DFT results

* HfPtSe4 in P2/m: MACE-MPA-0+D3(BJ) (machine-learned potential) mean atomic volume 22.7 Å^3/atom
* Ni2Co5SiGe3 in #187: WC (remark: doubtful: it includes the strain energy of another functional's geometry) formation enthalpy -0.23 eV per atom
* Ge2SSe, sheet, -2% biaxial strain in its plane: DFT (PBE) (remark: doubtful) E_vac − E_CBM 3.26 eV
* rooseveltite (bismuth arsenate): PBE+D4 mean atomic volume 13.8 Å^3/atom; vs experimental value: volume = 13.35 Å³/atom (diffraction)